Relaxed structures from a DFT study of Se on O's site in MgAl2O4 (Fd-3m)

They can include metastable forms and reference structures, such as a clean host or a free molecule. Learned potentials proposed many of the starting structures, and made any amorphous part.

A periodic cell (Al24Mg12O47Se, charge +4), relaxed in r2SCAN with forces of up to 0.31 eV/Å left:
84
Lattice="-8.0847 -4.0424 4.0424 -4.0424 4.0424 8.0847 -4.0424 8.0847 -4.0424" pbc="T T T"
Al -2.011 4.005 -1.991
Al -4.041 5.99 -1.95
Al -6.102 8.072 -1.956
O -5.96 6.148 -1.871
O -9.984 3.897 -0.125
O -4.11 6.157 -0.088
O -5.947 7.961 -0.073
Al -8.084 4.044 0.039
Al -6 6.066 0.017
O -3.977 1.866 0.127
Al -2.181 2.017 0.051
O -6.203 4.195 0.147
Mg -11.909 4.096 0.249
O -8.071 5.98 0.2
Mg -7.076 9.096 1.017
Mg -7.074 0.987 1.061
Se -10.615 5.733 1.511
O -3.923 0.089 1.902
O -10.224 1.861 1.924
O -2.153 1.894 1.928
O -7.988 4.232 1.949
O -6.069 5.971 1.918
Al -6.03 4.039 2.034
Al -4.063 2.002 2.058
O -5.966 2.145 2.134
O -4.139 3.903 2.116
Al -7.832 6.112 2.063
O -8.251 7.947 2.131
O -8.169 -0.199 2.202
O -12.283 3.878 2.162
Mg -5.073 -0.992 3.016
Mg -9.136 3.072 3.012
Mg -4.984 7.104 3.034
O -5.943 3.962 3.949
O -8.267 6.17 3.879
O -10.015 7.942 3.888
O -9.94 -0.201 3.977
Al -6.102 2.059 3.999
O -4.173 2.138 3.97
Al -4.038 4.02 3.998
Al -8.1 8.107 4.047
Al -8.07 0.092 4.071
O -6.178 0.156 4.137
O -8.024 1.944 4.122
Al -12.108 4.042 4.056
O -11.946 5.979 4.073
O -8.004 10.083 4.142
O -10.197 4.228 4.164
O -6.196 8.15 4.16
O -7.797 -1.947 4.34
Al -10.084 6.107 4.315
Mg -11.083 0.984 5.071
Mg -7.08 5.075 5.066
Mg -11.13 9.091 5.065
O -6.273 1.927 5.87
O -12.004 4.197 5.943
O -7.987 8.15 5.95
O -8 0.148 5.963
Al -6.092 0.145 6.043
Al -8.144 2.058 6.044
Al -14.103 8.079 6.043
Al -10.114 4.038 6.115
O -10.23 5.973 6.079
Al -12.131 6.067 6.147
O -10.01 2.142 6.179
O -8.198 3.961 6.202
O -3.917 4.181 6.151
O -14.022 6.159 6.197
O -12.222 7.962 6.202
O -5.871 6.116 6.274
Mg -5.238 2.955 6.904
Mg -9.127 -0.994 7.068
Mg -9.113 7.106 7.163
O -8.175 2.137 7.97
O -10.03 3.903 8.005
O -12.24 6.162 8.039
Al -10.087 2.003 8.081
Al -8.146 4.02 8.106
Al -14.1 5.989 8.112
O -10.241 0.088 8.223
O -12.017 1.865 8.169
O -5.997 4.179 8.224
O -10.216 1.897 9.991
Al -12.094 2.018 9.966

A periodic cell (Al24Mg12O47Se, charge +3, atomic moments summing to 2.3 μB), relaxed in r2SCAN with forces of up to 0.24 eV/Å left:
84
Lattice="-8.0847 -4.0424 4.0424 -4.0424 4.0424 8.0847 -4.0424 8.0847 -4.0424" pbc="T T T"
Al -4.034 6.015 -1.97
Al -6.1 8.093 -1.959
O -5.926 6.187 -1.888
O -9.988 3.935 -0.072
O -4.117 6.182 -0.096
O -5.924 7.978 -0.075
Al -2.066 2.047 0.026
Al -8.04 4.048 0.035
Al -6.008 6.065 0.016
O -3.917 1.868 0.136
O -6.145 4.171 0.145
Mg -11.934 4.241 0.212
O -7.943 5.973 0.159
Mg -7.062 1.003 1.035
Mg -7.064 9.098 1.03
Se -10.5 5.645 1.644
O -3.916 0.083 1.921
O -10.239 1.885 1.907
O -2.133 1.896 1.939
O -7.951 4.191 1.944
O -6.066 5.967 1.939
Al -6.008 4.033 2.039
Al -7.852 6.081 2.046
O -8.212 -0.121 2.124
Al -4.034 2.003 2.054
O -5.945 2.132 2.133
O -4.129 3.906 2.15
O -8.273 7.934 2.111
O -12.217 3.935 2.158
Mg -5.05 -1.024 3.047
Mg -9.123 3.043 3.022
Mg -4.99 7.084 3.09
O -8.203 -1.912 3.943
O -10.022 -0.121 3.933
O -8.265 6.166 3.881
O -10.035 7.933 3.873
Al -8.119 0.018 4.027
Al -6.105 2.035 3.991
O -4.175 2.121 3.979
O -5.947 3.938 3.952
Al -8.11 8.098 4.036
O -6.203 0.094 4.15
O -8.019 1.905 4.126
Al -12.111 4.048 4.106
Al -4.036 4.022 4.051
O -6.225 8.182 4.132
O -8.006 10.105 4.139
O -10.201 4.19 4.194
O -11.986 5.973 4.203
Al -10.1 6.08 4.293
Mg -11.11 1.003 5.084
Mg -7.095 5.057 5.051
Mg -11.115 9.098 5.081
O -7.996 0.094 5.943
O -6.275 1.922 5.87
O -8.014 8.182 5.921
Al -6.107 0.159 6.039
Al -8.154 2.035 6.04
O -12.001 4.171 6
Al -14.104 8.093 6.045
Al -10.107 4.033 6.137
O -3.923 4.148 6.115
O -10.207 5.967 6.079
Al -12.13 6.065 6.137
Al -6.076 8.061 6.07
O -10.012 2.132 6.2
O -8.194 3.938 6.198
O -14.034 6.188 6.22
O -5.957 6.159 6.189
O -12.22 7.978 6.221
Mg -5.225 2.934 6.921
Mg -9.099 -1.024 7.096
Mg -9.056 7.084 7.156
O -8.167 2.121 7.97
O -9.996 3.906 8.016
O -12.242 6.182 8.028
Al -10.092 2.003 8.112
Al -8.095 4.023 8.109
Al -14.116 6.015 8.112
O -10.224 0.083 8.23
O -12.01 1.868 8.229
O -6.031 4.148 8.222
O -10.207 1.896 10.013
Al -12.12 2.047 10.08

A periodic cell (Al24Mg12O47Se, charge +4), relaxed in HSE06 with forces of up to 0.10 eV/Å left:
84
Lattice="-8.0847 -4.0424 4.0424 -4.0424 4.0424 8.0847 -4.0424 8.0847 -4.0424" pbc="T T T"
Al -2.011 3.993 -1.99
Al -4.056 6.001 -1.93
O -5.952 6.121 -1.877
Al -6.08 8.053 -1.936
O -4.107 6.157 -0.069
O -5.925 7.982 -0.054
Al -2.115 2.019 0.05
Al -5.983 6.07 0.015
O -3.924 1.874 0.126
Al -7.982 4.104 0.052
O -10.028 4.285 0.113
O -6.132 4.165 0.164
O -7.864 6.01 0.155
Mg -12.05 4.058 0.311
Mg -7.061 1.033 1.032
Mg -7.03 9.14 1.031
Se -10.496 5.741 1.083
O -3.893 0.098 1.899
O -10.233 1.86 1.908
O -2.112 1.887 1.921
O -7.979 4.264 1.941
O -6.034 5.965 1.948
Al -5.984 4.057 2.034
Al -7.8 6.126 2.037
O -8.177 -0.142 2.149
Al -4.02 2.007 2.053
O -5.937 2.172 2.117
O -4.099 3.91 2.131
O -8.253 7.962 2.099
O -12.281 3.841 2.182
Mg -9.152 3.101 2.998
Mg -4.999 -0.981 3.056
Mg -4.948 7.077 3.065
O -10.042 7.926 3.823
O -5.918 3.976 3.947
O -8.287 6.17 3.853
O -9.932 -0.178 3.963
Al -8.062 0.117 4.013
Al -6.094 2.092 3.962
O -4.151 2.158 3.976
Al -4.003 4.038 3.994
Al -8.126 8.076 4.042
O -7.885 -1.96 4.088
O -6.161 0.221 4.091
O -8.035 1.965 4.115
Al -12.113 4.064 4.066
O -6.214 8.118 4.145
O -7.993 10.085 4.121
O -10.219 4.226 4.184
O -12.002 6.002 4.207
Al -10.133 6.084 4.275
Mg -11.068 0.993 5.068
Mg -7.077 5.093 5.05
Mg -11.132 9.088 5.063
O -6.286 1.964 5.844
O -7.91 0.062 5.902
O -7.986 8.154 5.926
Al -6.053 0.22 5.997
Al -8.148 2.085 6.022
O -12.01 4.214 6
Al -10.117 4.06 6.115
O -10.231 6.004 6.069
Al -12.145 6.097 6.137
O -9.998 2.147 6.185
O -8.196 3.977 6.19
O -3.861 4.19 6.165
O -5.864 6.126 6.261
O -14.063 6.261 6.3
O -12.258 8.013 6.265
Mg -5.207 2.975 6.832
Mg -9.065 -1.019 7.055
Mg -9.069 7.09 7.152
O -8.158 2.137 7.942
O -10.001 3.928 8
Al -10.066 2.029 8.085
Al -8.108 4.03 8.098
Al -14.125 5.899 8.133
O -12.304 6.252 8.069
O -10.197 0.097 8.207
O -11.98 1.868 8.218
O -6.003 4.151 8.202
Al -10.056 0.055 10.044
O -10.162 1.932 9.989
Al -12.054 2.044 10.045

A periodic cell (Al24Mg12O47Se, charge +3, net moment 1 μB), relaxed in HSE06 with forces of up to 0.15 eV/Å left:
84
Lattice="-8.0847 -4.0424 4.0424 -4.0424 4.0424 8.0847 -4.0424 8.0847 -4.0424" pbc="T T T"
Al -4.058 5.99 -1.955
Al -6.076 8.052 -1.957
O -5.966 6.123 -1.884
O -9.979 3.847 -0.133
O -4.127 6.137 -0.088
O -5.943 7.949 -0.078
Al -8.09 4.033 0.029
Al -6.027 6.045 -0.001
O -3.946 1.873 0.137
Al -2.133 2.024 0.066
O -6.186 4.162 0.148
O -7.977 5.975 0.159
Mg -11.845 4.115 0.301
Mg -7.076 9.08 1.005
Mg -7.066 0.994 1.056
Se -10.649 5.896 1.496
O -3.908 0.093 1.912
O -10.233 1.847 1.913
O -2.134 1.898 1.942
O -7.977 4.216 1.933
O -6.075 5.96 1.928
Al -6.027 4.038 2.024
Al -7.847 6.09 2.026
Al -4.04 2.006 2.066
O -5.949 2.15 2.131
O -4.13 3.908 2.137
O -8.266 7.938 2.113
O -8.178 -0.176 2.188
O -12.279 3.846 2.167
Mg -5.05 -0.997 3.043
Mg -9.16 3.089 2.985
Mg -4.989 7.091 3.046
O -5.94 3.966 3.948
O -8.292 6.155 3.854
O -10.032 7.938 3.879
O -9.958 -0.176 3.967
Al -6.103 2.074 3.992
O -4.172 2.146 3.975
Al -4.032 4.028 4.02
Al -8.113 8.093 4.034
Al -8.091 0.123 4.055
O -6.191 0.188 4.119
O -8.031 1.975 4.114
Al -12.116 4.033 4.056
O -8.01 10.064 4.135
O -10.212 4.216 4.168
O -11.986 5.975 4.169
O -6.213 8.138 4.154
O -7.862 -1.894 4.284
Al -10.119 6.09 4.299
Mg -11.089 0.995 5.079
Mg -7.084 5.081 5.062
Mg -11.141 9.08 5.07
O -6.271 1.945 5.874
O -7.992 8.138 5.933
O -8.027 0.188 5.954
Al -6.107 0.163 6.038
Al -8.153 2.074 6.043
O -11.998 4.163 5.96
Al -10.122 4.039 6.118
O -3.914 4.18 6.149
Al -12.147 6.046 6.119
O -10.218 5.96 6.071
Al -6.061 8.047 6.084
Al -14.103 8.052 6.07
O -10.014 2.15 6.197
O -8.198 3.966 6.206
O -14.03 6.123 6.18
O -12.223 7.95 6.203
O -5.869 6.12 6.276
Mg -5.219 2.955 6.926
Mg -9.103 -0.997 7.096
Mg -9.1 7.091 7.157
O -8.171 2.146 7.973
O -10.009 3.908 8.015
O -12.233 6.137 8.018
Al -10.08 2.006 8.105
Al -8.125 4.028 8.114
Al -14.101 5.991 8.088
O -10.234 0.093 8.237
O -12.01 1.873 8.199
O -5.996 4.18 8.231
O -10.203 1.898 10.011
Al -12.079 2.024 10.011

A periodic cell (Al24Mg12O47Se, charge +2, net moment 2 μB), relaxed in HSE06 with forces of up to 0.12 eV/Å left:
84
Lattice="-8.0847 -4.0424 4.0424 -4.0424 4.0424 8.0847 -4.0424 8.0847 -4.0424" pbc="T T T"
Al -4.042 6.056 -1.984
Al -6.073 8.083 -1.975
O -5.955 6.165 -1.88
O -9.966 3.9 -0.139
O -4.123 6.18 -0.093
O -5.929 7.978 -0.078
Al -2.041 2.058 -0.006
Al -8.064 4.054 0.021
Al -6.014 6.071 0.008
O -3.908 1.89 0.122
O -6.157 4.176 0.146
O -7.952 5.984 0.169
Mg -11.809 4.366 0.315
Mg -7.048 1.014 1.02
Mg -7.051 9.11 1.007
Se -10.386 5.771 1.739
O -3.906 0.099 1.912
O -10.226 1.914 1.898
O -2.123 1.908 1.926
O -7.952 4.208 1.945
O -6.074 5.975 1.938
Al -10.108 0.013 2.016
Al -4.015 2.017 2.041
Al -6.01 4.041 2.032
O -8.201 -0.093 2.114
O -5.932 2.139 2.127
O -4.127 3.92 2.146
Al -7.861 6.115 2.064
O -8.222 7.986 2.132
O -12.264 3.9 2.158
Mg -5.04 -1.017 3.037
Mg -9.107 3.044 3.018
Mg -4.984 7.11 3.072
O -8.236 -1.885 3.889
O -10.011 -0.094 3.924
O -5.94 3.943 3.94
O -8.212 6.203 3.912
O -9.993 7.986 3.902
Al -8.099 0.008 4.026
Al -6.086 2.043 3.99
O -4.165 2.135 3.961
Al -8.077 8.132 4.048
O -7.993 1.911 4.132
Al -4.028 4.038 4.052
Al -12.104 4.054 4.06
O -6.196 8.217 4.128
O -7.991 10.104 4.134
O -6.173 0.106 4.163
O -10.179 4.209 4.173
O -11.955 5.983 4.174
Al -10.061 6.116 4.263
Mg -7.075 5.062 5.049
Mg -11.105 1.014 5.076
Mg -11.117 9.111 5.073
O -6.24 1.938 5.885
O -7.997 8.217 5.928
O -7.961 0.107 5.952
Al -8.135 2.043 6.038
O -11.978 4.177 5.967
Al -6.059 0.167 6.066
Al -10.092 4.04 6.115
O -3.919 4.16 6.067
O -10.187 5.974 6.05
Al -12.118 6.072 6.111
Al -14.1 8.083 6.051
O -9.998 2.138 6.192
O -8.184 3.944 6.185
O -14.005 6.165 6.168
O -5.973 6.201 6.151
O -12.202 7.978 6.196
Mg -5.171 2.966 6.953
Mg -9.088 -1.017 7.085
Mg -9.052 7.109 7.14
O -8.163 2.135 7.959
O -9.979 3.92 7.998
O -12.217 6.181 8.003
Al -10.084 2.017 8.109
Al -8.072 4.037 8.096
Al -14.108 6.056 8.082
O -10.213 0.099 8.218
O -12.002 1.89 8.217
O -6.057 4.159 8.206
O -10.199 1.907 10.001
Al -12.13 2.058 10.084

A periodic cell (Al24Mg12O47Se, charge +1, net moment 1 μB), relaxed in HSE06 with forces of up to 0.19 eV/Å left:
84
Lattice="-8.0847 -4.0424 4.0424 -4.0424 4.0424 8.0847 -4.0424 8.0847 -4.0424" pbc="T T T"
Al -4.05 6.056 -1.992
Al -6.074 8.078 -1.976
O -5.964 6.16 -1.884
O -9.962 3.891 -0.157
O -4.129 6.178 -0.093
O -5.935 7.971 -0.076
Al -2.043 2.061 -0.019
Al -8.058 4.046 0.025
Al -6.021 6.066 0.008
O -3.908 1.891 0.123
O -6.14 4.175 0.125
O -7.953 5.967 0.165
Mg -11.731 4.462 0.394
Mg -7.049 1.025 1.028
Mg -7.06 9.097 1.014
Se -10.307 5.843 1.817
O -3.909 0.098 1.923
O -10.23 1.924 1.894
O -2.118 1.907 1.92
O -7.878 4.156 1.939
O -6.08 5.969 1.935
Al -4.009 2.018 2.043
Al -5.996 4.033 2.019
O -8.216 -0.084 2.098
O -5.911 2.143 2.116
O -4.111 3.925 2.145
Al -7.885 6.07 2.082
O -8.215 7.971 2.133
O -12.281 3.89 2.163
Mg -9.127 3.094 2.998
Mg -5.058 -1.015 3.059
Mg -5.001 7.101 3.078
O -8.266 -1.872 3.858
O -10.026 -0.084 3.908
O -5.923 3.943 3.94
O -8.178 6.194 3.946
O -9.992 7.971 3.91
Al -8.109 0.03 4.015
Al -6.09 2.05 3.989
O -4.151 2.136 3.958
Al -8.088 8.124 4.036
O -6.195 0.173 4.104
O -8.007 1.951 4.117
Al -12.1 4.046 4.067
Al -4.019 4.033 4.054
O -6.199 8.221 4.126
O -7.989 10.093 4.136
O -10.186 4.156 4.246
O -11.959 5.967 4.172
Al -10.042 6.07 4.24
Mg -11.096 1.025 5.076
Mg -7.067 5.037 5.057
Mg -11.111 9.097 5.065
O -8.021 0.174 5.93
O -6.23 1.926 5.895
O -7.998 8.221 5.926
Al -6.098 0.115 6.027
Al -8.135 2.05 6.034
O -12 4.175 5.984
O -3.92 4.16 6.047
O -10.189 5.969 6.044
Al -6.076 8.104 6.049
Al -10.105 4.033 6.129
Al -12.117 6.066 6.104
O -5.989 6.205 6.135
Al -14.101 8.078 6.05
O -10.008 2.143 6.214
O -8.185 3.943 6.202
O -14.008 6.16 6.16
O -12.2 7.971 6.19
Mg -5.153 2.97 6.972
Mg -9.065 -1.015 7.066
Mg -9.047 7.101 7.124
O -8.167 2.136 7.974
O -9.98 3.925 8.013
O -12.217 6.177 7.996
Al -10.082 2.018 8.115
Al -8.07 4.033 8.105
Al -14.116 6.056 8.075
O -10.201 0.098 8.216
O -12.001 1.891 8.217
O -6.078 4.16 8.205
O -10.204 1.907 10.006
Al -12.143 2.061 10.081

A periodic cell (Al24Mg12O47Se), relaxed in HSE06 with forces of up to 0.48 eV/Å left:
84
Lattice="-8.0847 -4.0424 4.0424 -4.0424 4.0424 8.0847 -4.0424 8.0847 -4.0424" pbc="T T T"
Al -4.049 6.05 -1.996
Al -6.074 8.065 -1.977
O -5.95 6.151 -1.901
O -9.958 3.87 -0.167
O -4.131 6.165 -0.091
O -5.938 7.962 -0.082
Al -2.042 2.054 -0.015
Al -8.051 4.045 0.012
Al -6.017 6.051 -0.006
O -3.909 1.893 0.126
O -6.116 4.151 0.116
O -7.874 5.949 0.091
Mg -11.632 4.547 0.493
Mg -7.049 1.027 1.035
Mg -7.051 9.099 1.005
O -3.916 0.093 1.933
O -10.226 1.923 1.898
O -2.117 1.904 1.921
O -7.866 4.129 1.91
Se -10.252 5.917 1.873
O -6.099 5.959 1.925
Al -4.01 2.016 2.045
Al -6.001 4.038 2.009
Al -7.939 6.069 2.02
O -8.216 -0.088 2.099
O -5.905 2.146 2.118
O -4.108 3.929 2.145
O -8.196 8.009 2.134
O -12.292 3.871 2.166
Mg -9.14 3.124 2.985
Mg -5.067 -1.034 3.103
Mg -5.027 7.081 3.075
O -8.27 -1.872 3.854
O -10.025 -0.088 3.908
O -5.922 3.95 3.936
O -8.188 6.2 3.937
O -9.991 8.009 3.928
Al -8.107 0.04 4.018
Al -6.09 2.061 3.993
O -4.144 2.142 3.953
Al -8.093 8.109 4.031
O -6.204 0.204 4.09
O -8.012 1.975 4.112
Al -12.112 4.045 4.073
Al -4.015 4.034 4.052
O -6.192 8.213 4.139
O -7.978 10.078 4.147
O -12.034 5.95 4.25
Al -10.105 6.069 4.186
O -10.214 4.129 4.258
Mg -7.085 5.047 5.04
Mg -11.089 1.028 5.076
Mg -11.12 9.099 5.073
O -8.034 0.204 5.92
O -6.224 1.955 5.901
O -7.986 8.213 5.932
Al -6.089 0.129 6.036
Al -8.131 2.061 6.034
O -12.009 4.15 6.009
O -3.918 4.157 6.025
O -10.199 5.96 6.026
Al -6.075 8.103 6.049
Al -10.116 4.039 6.122
Al -12.13 6.051 6.107
O -5.987 6.196 6.138
Al -14.101 8.065 6.05
O -10.007 2.147 6.22
O -8.189 3.95 6.203
O -14.025 6.151 6.175
O -12.206 7.963 6.186
Mg -5.125 2.978 7
Mg -9.022 -1.034 7.057
Mg -9.05 7.081 7.097
O -8.172 2.142 7.98
O -9.979 3.928 8.016
O -12.216 6.164 7.992
Al -10.08 2.016 8.114
Al -8.072 4.034 8.11
Al -14.12 6.05 8.075
O -10.192 0.093 8.209
O -11.999 1.892 8.215
O -6.099 4.157 8.206
O -10.204 1.904 10.008
Al -12.14 2.053 10.082

A periodic cell (Al24Mg12O47Se, charge +2), relaxed in HSE06 with forces of up to 0.27 eV/Å left:
84
Lattice="-8.0847 -4.0424 4.0424 -4.0424 4.0424 8.0847 -4.0424 8.0847 -4.0424" pbc="T T T"
Al -4.052 6.053 -2
Al -6.098 8.067 -1.987
O -5.96 6.153 -1.875
O -9.938 3.864 -0.162
O -4.09 6.228 -0.11
O -5.946 7.986 -0.079
Al -2.041 2.055 0.005
Al -8.03 4.045 0.013
Al -6.012 6.066 0.007
O -3.917 1.884 0.138
O -6.104 4.168 0.13
O -7.912 5.958 0.139
Mg -11.717 4.428 0.359
Mg -7.085 9.084 1.026
Mg -7.059 1.033 1.083
O -3.918 0.089 1.939
O -10.22 1.908 1.887
O -2.131 1.898 1.929
O -7.843 4.13 1.92
O -6.084 5.979 1.934
Al -10.105 0.008 2.022
Al -5.986 4.037 2.032
Se -10.299 5.631 1.984
Al -7.91 6.063 2.039
O -8.202 -0.092 2.144
Al -4.012 2.015 2.063
O -12.335 3.885 2.109
O -8.263 7.966 2.135
O -5.91 2.124 2.164
O -4.112 3.925 2.164
Mg -9.04 3.013 2.927
Mg -4.969 7.105 3.039
Mg -5.048 -1.029 3.08
O -10.235 4.515 3.54
O -8.237 -1.889 3.908
O -10.021 -0.092 3.938
O -8.22 6.231 3.943
O -10 8.062 3.944
Al -6.078 2.044 4.026
O -4.162 2.136 3.983
O -5.929 3.947 3.96
Al -12.17 4.107 3.984
Al -8.052 8.135 4.032
Al -8.11 -0.003 4.061
O -7.999 1.927 4.135
Al -4.029 4.04 4.072
O -6.171 8.204 4.121
O -7.971 10.089 4.131
O -6.195 0.067 4.219
O -12.009 6.025 4.251
Al -10.093 6.27 4.291
Mg -7.079 5.077 5.049
Mg -11.113 1.031 5.078
Mg -11.152 9.149 5.095
O -6.249 1.95 5.91
O -11.887 4.142 5.884
O -7.981 8.215 5.924
O -8.011 0.164 5.975
Al -8.148 2.054 6.042
O -10.162 5.923 6.034
Al -6.112 0.155 6.101
O -3.911 4.162 6.077
Al -12.14 6.065 6.102
Al -14.095 8.062 6.059
O -10.019 2.192 6.191
O -8.244 3.965 6.167
O -14.01 6.126 6.17
O -5.974 6.198 6.166
O -12.187 7.96 6.196
Al -10.099 4.063 6.315
Mg -5.154 2.969 6.979
Mg -9.083 -1.022 7.076
Mg -9.025 7.101 7.128
O -8.188 2.157 7.966
O -12.192 6.142 7.982
Al -10.088 2 8.148
O -9.983 3.924 8.095
Al -8.056 4.041 8.131
Al -14.1 6.041 8.072
O -10.209 0.1 8.225
O -11.996 1.904 8.229
O -6.113 4.151 8.193
O -10.193 1.894 10.025
Al -12.132 2.059 10.106

A periodic cell (Al24Mg12O47Se, charge +3, net moment 3 μB), relaxed in HSE06:
84
Lattice="-8.0847 -4.0424 4.0424 -4.0424 4.0424 8.0847 -4.0424 8.0847 -4.0424" pbc="T T T"
Al -4.033 6.019 -1.975
Al -6.095 8.094 -1.963
O -5.923 6.189 -1.89
O -9.997 3.949 -0.057
O -4.115 6.188 -0.101
O -5.917 7.982 -0.08
Al -2.06 2.045 0.024
Al -8.041 4.054 0.039
Al -6.007 6.069 0.011
O -3.913 1.866 0.134
O -6.147 4.174 0.146
Mg -11.952 4.226 0.194
O -7.94 5.976 0.165
Mg -7.065 1.002 1.034
Mg -7.061 9.098 1.029
Se -10.51 5.63 1.636
O -3.912 0.084 1.918
O -10.239 1.886 1.907
O -2.131 1.896 1.937
O -7.949 4.196 1.947
O -6.065 5.968 1.939
Al -6.007 4.031 2.037
Al -7.847 6.081 2.046
O -8.212 -0.122 2.129
Al -4.029 2.003 2.052
O -5.942 2.13 2.129
O -12.203 3.949 2.148
O -8.276 7.931 2.111
O -4.129 3.905 2.152
Mg -5.046 -1.023 3.048
Mg -9.122 3.045 3.024
Mg -4.988 7.087 3.092
O -10.017 -0.122 3.934
O -5.947 3.933 3.949
O -8.265 6.165 3.88
O -10.035 7.931 3.87
O -8.191 -1.919 3.954
Al -8.114 0.015 4.032
Al -6.106 2.031 3.984
O -4.176 2.121 3.976
Al -8.11 8.096 4.036
O -8.019 1.903 4.126
Al -4.039 4.021 4.05
Al -12.107 4.054 4.105
O -6.228 8.184 4.132
O -8.011 10.103 4.134
O -6.198 0.093 4.156
O -10.199 4.196 4.196
O -11.981 5.977 4.205
Al -10.099 6.081 4.298
Mg -11.111 1.002 5.08
Mg -7.092 5.053 5.053
Mg -11.117 9.098 5.084
O -7.99 0.093 5.948
O -6.28 1.914 5.866
O -8.014 8.184 5.918
Al -6.107 0.155 6.038
Al -8.161 2.031 6.04
O -12 4.174 5.999
Al -10.109 4.031 6.139
O -3.929 4.145 6.116
O -10.207 5.968 6.081
Al -12.135 6.069 6.139
Al -14.109 8.094 6.051
Al -6.075 8.062 6.07
O -10.016 2.13 6.204
O -8.197 3.933 6.198
O -14.035 6.189 6.223
O -5.957 6.163 6.189
O -12.226 7.982 6.228
Mg -5.234 2.925 6.912
Mg -9.098 -1.023 7.099
Mg -9.054 7.087 7.157
O -8.17 2.121 7.969
O -9.994 3.904 8.017
O -12.246 6.188 8.03
Al -10.094 2.003 8.117
Al -8.095 4.021 8.107
Al -14.12 6.019 8.112
O -10.228 0.083 8.234
O -12.012 1.866 8.233
O -6.03 4.145 8.217
O -10.208 1.896 10.015
Al -12.121 2.045 10.085

A periodic cell (Al24Mg12O47Se, charge +4), relaxed in DD-RSH-CAM with forces of up to 0.12 eV/Å left:
84
Lattice="-8.0847 -4.0424 4.0424 -4.0424 4.0424 8.0847 -4.0424 8.0847 -4.0424" pbc="T T T"
Al -2.011 3.992 -1.987
Al -4.054 6 -1.927
O -5.946 6.125 -1.87
Al -6.077 8.054 -1.933
O -4.112 6.156 -0.072
O -5.922 7.978 -0.058
Al -2.124 2.018 0.049
Al -7.97 4.097 0.049
Al -5.981 6.067 0.013
O -3.922 1.867 0.131
O -10.036 4.277 0.097
O -6.13 4.161 0.165
O -7.849 5.998 0.158
Mg -12.049 4.053 0.332
Mg -7.062 1.034 1.039
Se -10.484 5.746 0.999
Mg -7.036 9.136 1.029
O -3.887 0.1 1.898
O -10.233 1.852 1.905
O -2.119 1.887 1.917
O -7.969 4.261 1.93
O -6.034 5.957 1.945
Al -5.981 4.052 2.029
Al -7.789 6.116 2.038
Al -4.019 2.007 2.054
O -5.931 2.173 2.126
O -4.102 3.907 2.131
O -8.266 7.948 2.102
O -8.181 -0.146 2.158
O -12.285 3.835 2.19
Mg -9.152 3.105 2.997
Mg -5 -0.979 3.063
Mg -4.951 7.073 3.062
O -8.291 6.169 3.849
O -10.04 7.921 3.826
O -5.911 3.971 3.939
O -9.93 -0.183 3.961
Al -8.066 0.132 4.017
Al -6.089 2.096 3.967
O -4.15 2.166 3.97
Al -4 4.041 3.982
Al -8.13 8.065 4.044
O -7.888 -1.964 4.072
O -6.168 0.239 4.104
O -8.031 1.972 4.122
Al -12.115 4.063 4.069
O -6.218 8.12 4.147
O -7.982 10.089 4.129
O -10.227 4.227 4.192
O -12 5.996 4.212
Al -10.138 6.08 4.28
Mg -11.067 0.997 5.071
Mg -7.076 5.084 5.051
Mg -11.135 9.096 5.069
O -7.91 0.084 5.9
O -6.282 1.979 5.853
O -7.984 8.159 5.925
Al -6.061 0.244 6.01
Al -8.146 2.093 6.028
O -12.008 4.214 6
Al -10.122 4.059 6.118
O -10.237 5.999 6.065
Al -12.15 6.094 6.136
O -9.993 2.153 6.191
O -8.202 3.976 6.199
O -3.855 4.197 6.161
O -5.866 6.133 6.264
O -14.059 6.258 6.301
O -12.265 8.008 6.268
Mg -5.197 2.994 6.835
Mg -9.06 -1.02 7.052
Mg -9.07 7.084 7.147
O -8.166 2.146 7.944
O -10.003 3.927 7.998
Al -10.068 2.031 8.086
Al -8.122 4.03 8.103
Al -14.126 5.887 8.13
O -12.309 6.249 8.063
O -10.201 0.101 8.208
O -11.979 1.866 8.221
O -5.989 4.163 8.21
Al -10.06 0.053 10.039
O -10.166 1.929 9.981
Al -12.055 2.04 10.043
